{"formula": "NaTmO2", "sg": "I41/amd", "case": "-3% biaxial strain in the (001) plane", "xc": "PBE", "a [Å]": 4.448, "lattice parameter c [Å]": 10.69, "mass density [g cm⁻³]": 7.031, "average nearest-neighbor distance ⟨dNN⟩ [Å]": 2.253, "shortest Tm–X distance (X in the first shell) [Å]": 2.253, "largest Tm–ligand distance in the first coordination shell [Å]": 2.313}
{"formula": "FeCoB", "sg": "Ima2", "case": "-2% (001) biaxial strain", "xc": "PBE", "a [Å]": 4.128, "cell parameter along the b axis [Å]": 4.950, "lattice parameter c [Å]": 5.127, "mass density [g cm⁻³]": 7.963, "average nearest-neighbor distance ⟨dNN⟩ [Å]": 2.117, "shortest Fe–X distance (X in the first shell) [Å]": 2.142}
{"formula": "HfSSe", "sg": "P3m1", "xc": "PBE+D3(BJ)", "a [Å]": 3.660, "lattice parameter c [Å]": 5.912, "mass density [g cm⁻³]": 7.009, "average nearest-neighbor distance ⟨dNN⟩ [Å]": 2.583, "shortest S–X distance (X in the first shell) [Å]": 2.540, "largest S–ligand distance in the first coordination shell [Å]": 2.540}
{"formula": "InGa3As3Sb", "sg": "Amm2", "xc": "PBEsol", "a [Å]": 4.155, "cell parameter along the b axis [Å]": 8.331, "lattice parameter c [Å]": 11.78, "mass density [g cm⁻³]": 5.461, "average nearest-neighbor distance ⟨dNN⟩ [Å]": 2.492}
{"formula": "NbWCN", "sg": "P3m1", "case": "+1.5% (0001) biaxial strain", "xc": "PBE", "a [Å]": 2.986, "lattice parameter c [Å]": 5.732, "mass density [g cm⁻³]": 11.36, "average nearest-neighbor distance ⟨dNN⟩ [Å]": 2.218, "shortest Nb–X distance (X in the first shell) [Å]": 2.283, "largest Nb–ligand distance in the first coordination shell [Å]": 2.286}
{"formula": "Cu2SeBr2", "sg": "Pmmm", "case": "under 2 GPa", "xc": "r2SCAN+D3(BJ)", "a [Å]": 3.638, "cell parameter along the b axis [Å]": 3.576, "lattice parameter c [Å]": 9.209, "mass density [g cm⁻³]": 5.071, "average nearest-neighbor distance ⟨dNN⟩ [Å]": 2.331, "shortest Se–X distance (X in the first shell) [Å]": 2.348}
{"formula": "MgZnSeTe", "sg": "R3m", "xc": "PBEsol", "a [Å]": 4.260, "lattice parameter c [Å]": 20.81, "mass density [g cm⁻³]": 4.513, "average nearest-neighbor distance ⟨dNN⟩ [Å]": 2.526}
{"formula": "Nb4Mn5Fe3", "sg": "Amm2", "xc": "PBE", "a [Å]": 7.863, "cell parameter along the b axis [Å]": 4.807, "lattice parameter c [Å]": 8.378}
{"formula": "CoAg2Al3", "sg": "P3m1", "case": "-1% [1-100] uniaxial strain", "xc": "PBE", "a [Å]": 2.869, "lattice parameter c [Å]": 12.85, "mass density [g cm⁻³]": 6.395, "average nearest-neighbor distance ⟨dNN⟩ [Å]": 2.614, "shortest Al–X distance (X in the first shell) [Å]": 2.427, "largest Al–ligand distance in the first coordination shell [Å]": 2.904}
{"formula": "LiVTe3O12", "sg": "P2", "xc": "PBE+U", "a [Å]": 4.914, "cell parameter along the b axis [Å]": 8.432, "lattice parameter c [Å]": 5.192, "∠(a, c) of the conventional cell [degrees]": 92.90}
{"formula": "LiCdH2", "sg": "P4/mmm", "case": "under 10 GPa", "xc": "r2SCAN", "a [Å]": 3.766, "lattice parameter c [Å]": 2.839, "mass density [g cm⁻³]": 5.004, "average nearest-neighbor distance ⟨dNN⟩ [Å]": 2.002}
{"formula": "Sn2GeSi", "sg": "P3m1", "case": "+0.75% biaxial strain in the (0001) plane", "xc": "PBE", "a [Å]": 4.360, "lattice parameter c [Å]": 7.104, "mass density [g cm⁻³]": 4.801, "average nearest-neighbor distance ⟨dNN⟩ [Å]": 2.656, "shortest Sn–X distance (X in the first shell) [Å]": 2.644, "largest Sn–ligand distance in the first coordination shell [Å]": 2.696}
{"formula": "ScTlSe2", "sg": "R-3m", "case": "-1.2% [0001] uniaxial strain", "xc": "PBEsol", "a [Å]": 3.916, "lattice parameter c [Å]": 22.48, "mass density [g cm⁻³]": 6.795, "average nearest-neighbor distance ⟨dNN⟩ [Å]": 2.830, "shortest Tl–X distance (X in the first shell) [Å]": 3.195, "largest Tl–ligand distance in the first coordination shell [Å]": 3.195, "experiment": "unstrained ScTlSe2 (R-3m): a = 3.937, c = 23.194 Å (powder)"}
{"formula": "InGaN2", "sg": "P3m1", "xc": "PBE", "a [Å]": 3.398, "lattice parameter c [Å]": 16.69, "mass density [g cm⁻³]": 6.345, "average nearest-neighbor distance ⟨dNN⟩ [Å]": 2.028}
{"formula": "MgTaNbO6", "sg": "P-42_1m", "case": "-3.6% (001) biaxial strain", "xc": "PBEsol", "a [Å]": 4.556, "lattice parameter c [Å]": 9.410, "mass density [g cm⁻³]": 6.702, "average nearest-neighbor distance ⟨dNN⟩ [Å]": 1.953, "shortest Nb–X distance (X in the first shell) [Å]": 1.937, "largest Nb–ligand distance in the first coordination shell [Å]": 1.986}
{"formula": "CaTiO2S", "sg": "P4/mmm", "xc": "PBE", "a [Å]": 3.890, "lattice parameter c [Å]": 4.963, "mass density [g cm⁻³]": 3.361, "average nearest-neighbor distance ⟨dNN⟩ [Å]": 2.213}
{"formula": "TiVFe2", "sg": "P4/mmm", "xc": "PBEsol", "a [Å]": 2.865, "lattice parameter c [Å]": 5.791, "mass density [g cm⁻³]": 7.356, "average nearest-neighbor distance ⟨dNN⟩ [Å]": 2.473, "shortest Fe–X distance (X in the first shell) [Å]": 2.456, "largest Fe–ligand distance in the first coordination shell [Å]": 3.012}
{"formula": "Ge2As2Te5", "sg": "P-3m1", "case": "-1.2% (0001) biaxial strain", "xc": "rVV10", "a [Å]": 4.176, "lattice parameter c [Å]": 17.12, "mass density [g cm⁻³]": 5.991, "average nearest-neighbor distance ⟨dNN⟩ [Å]": 2.946, "shortest As–X distance (X in the first shell) [Å]": 2.878, "largest As–ligand distance in the first coordination shell [Å]": 3.080, "experiment": "unstrained Ge2As2Te5 (trigonal, P-3m1): a = 4.084, c = 17.01 Å, density = 6.3 g/cm³ (X-ray density)"}
{"formula": "Zr2CN", "sg": "P4/mmm", "xc": "PBEsol", "a [Å]": 3.261, "lattice parameter c [Å]": 4.609, "mass density [g cm⁻³]": 7.061, "average nearest-neighbor distance ⟨dNN⟩ [Å]": 2.304, "shortest Zr–X distance (X in the first shell) [Å]": 2.304, "largest Zr–ligand distance in the first coordination shell [Å]": 2.306}
{"formula": "NiO", "sg": "R-3m", "case": "+1.2% uniaxial strain along [0001]", "xc": "PBEsol", "a [Å]": 2.910, "lattice parameter c [Å]": 7.174, "mass density [g cm⁻³]": 7.072, "average nearest-neighbor distance ⟨dNN⟩ [Å]": 2.062, "shortest Ni–X distance (X in the first shell) [Å]": 2.062, "largest Ni–ligand distance in the first coordination shell [Å]": 2.062, "experiment": "unstrained NiO (NaCl type, rhombohedrally distorted, R-3m): a = 4.18 Å; unstrained NiO (trigonal, R-3m): density = 6.79 g/cm³ (296 K, X-ray density)"}
{"formula": "AgVTe3O12", "sg": "P2", "xc": "PBE+U", "a [Å]": 5.180, "cell parameter along the b axis [Å]": 8.461, "lattice parameter c [Å]": 5.273, "∠(a, c) of the conventional cell [degrees]": 94.60}
{"formula": "Sn3Se4Te2", "sg": "P-3m1", "xc": "PBE+D3(BJ)", "a [Å]": 3.903, "lattice parameter c [Å]": 18.39, "mass density [g cm⁻³]": 6.345, "average nearest-neighbor distance ⟨dNN⟩ [Å]": 2.809, "shortest Sn–X distance (X in the first shell) [Å]": 2.745, "largest Sn–ligand distance in the first coordination shell [Å]": 2.928}
{"formula": "AuCu3-type ScIn3", "sg": "Pm-3m", "xc": "PBE", "a [Å]": 4.523, "mass density [g cm⁻³]": 6.990, "average nearest-neighbor distance ⟨dNN⟩ [Å]": 3.198, "experiment": "a = 4.477 Å (Cu3Au type)"}
{"formula": "GdIr3", "sg": "Pm-3m", "xc": "PBEsol", "a [Å]": 4.019, "mass density [g cm⁻³]": 18.78, "average nearest-neighbor distance ⟨dNN⟩ [Å]": 2.842}